Computed values

With r2SCAN+rVV10, we obtain for F-43m SiC(110) on R-3c NdAlO3(10-14) a work of separation of 3.32 J/m², a shortest distance across of 1.68 Å and an interface dipole of 1.75 eV.

Calculations on B1 KI (100)/rhombohedral Ba₃W₂O₉ (011̄2) with r2SCAN+rVV10 with HSE06 band edges yield a valence offset (film less substrate) of 1.62 eV and a conduction offset (film less substrate) of 1.41 eV.

In the lab, ZrAl3 (D023 tetragonal (tI16), I4/mmm) shows a formation enthalpy of -206.4 kJ/mol (298 K, solution calorimetry in liquid Al). With r2SCAN meta-GGA, we obtain for D022 zirconium trialuminide a formation energy of -0.49 eV/atom.

With r2SCAN+rVV10 with HSE06 band edges, we obtain for rhombohedral Sb₂Te₃ (0001)/triclinic HfZrO₄ (001) [baddeleyite (001)] a valence offset (film less substrate) of 3.03 eV and a conduction offset (film less substrate) of -2.12 eV.

Calculations on B1 KF (100)/ferroelectric orthorhombic HfO₂ (100) with r2SCAN+rVV10 with HSE06 band edges yield a valence offset (film less substrate) of -1.63 eV and a conduction offset (film less substrate) of 0.725 eV.

Calculations on a rhombohedral Bi₄Se₃ (0001)/tetragonal SnO₂ (101) stack, lattice match 2 with r2SCAN+rVV10 with HSE06 band edges (remark: this method failed a lab check: a barrier's change between two metals on one substrate) yield an electron barrier of 0.000221 eV and a hole barrier of 2.85 eV.

Calculations on TiO₂ (100) (P4₂/mnm) on cubic MgSe₂ (100) with r2SCAN+rVV10 yield a work of separation of 0.834 J/m², a shortest distance across of 2.04 Å and an interface dipole of -0.00339 eV.

Calculations on body-centered cubic Mo (110) on hexagonal Cr₂AlC (0001), lattice match 2 with r2SCAN+rVV10 yield a work of separation of 5.67 J/m², a shortest distance across of 2.38 Å and a contact potential of -0.00741 eV.

Calculations on I41/a CaWO4(001) on P21/c TaON(100) with r2SCAN+rVV10 yield a work of separation of 1.74 J/m², a shortest distance across of 2.19 Å and an interface dipole of -1.42 eV.

With r2SCAN+rVV10 with HSE06 band edges, we obtain for hexagonal GaS (0001)/trigonal La₂O₃ (0001) a valence offset (film less substrate) of 0.306 eV and a conduction offset (film less substrate) of -2.69 eV.

Calculations on yttrium monoxide (YO) in R3̄m with r2SCAN meta-GGA (remark: the crystal is unstable) yield an energy given off on taking up solid Mg of 0.76 eV per Mg atom.

Calculations on the PbHf₀.₂₅Ge₀.₇₅O₃/NaSbO₃ interface (substrate: SrTiO₃(001)) with a dielectric-dependent hybrid+SOC yield a hole barrier from the first layer into the second of 1.50 eV, a calculated first layer's gap of 3.11 eV and a calculated second layer's gap of 3.31 eV.